| formula | space group | case | functional | result | measured |
|---|---|---|---|---|---|
| BaO | P63/mmc | started as wurtzite | PET-MAD-S 1.6 (machine-learned potential) | mean lattice thermal conductivity at 300 K 9.328 W/(m K); lattice thermal conductivity across the c axis at 300 K 9.278 W/(m K); lattice thermal conductivity along the c axis at 300 K 9.428 W/(m K); mean lattice thermal conductivity at 300 K with a single isotope of each element 9.361 W/(m K) | BaO (Fm-3m): thermal conductivity 3 W/(m K) (ceramic, 298 K), thermal conductivity 2.3 W/(m K) (300 K), thermal conductivity 3 W/(m K) (300 K, experimental value quoted from Landolt-Börnstein) |
| Al3AsPSb | No. 156 | +1.6% (11-20) biaxial strain | PET-OMat-S (machine-learned potential) | mean lattice thermal conductivity at 300 K 24.29 W/(m K); lattice thermal conductivity across the c axis at 300 K 28.23 W/(m K); lattice thermal conductivity along the c axis at 300 K 16.39 W/(m K); mean lattice thermal conductivity at 300 K with a single isotope of each element 24.60 W/(m K) | - |
| CsKNa2Se2 | No. 99 | - | DFT (r2SCAN) | mean lattice thermal conductivity at 300 K 0.770 W/(m K); lattice thermal conductivity across the c axis at 300 K 0.939 W/(m K); lattice thermal conductivity along the c axis at 300 K 0.432 W/(m K); mean lattice thermal conductivity at 300 K with a single isotope of each element 0.772 W/(m K) | - |
| NaCl-type BaTe | - | - | DFT (PBEsol) | mean lattice thermal conductivity at 300 K 8.134 W/(m K); mean lattice thermal conductivity at 300 K with a single isotope of each element 8.368 W/(m K) | - |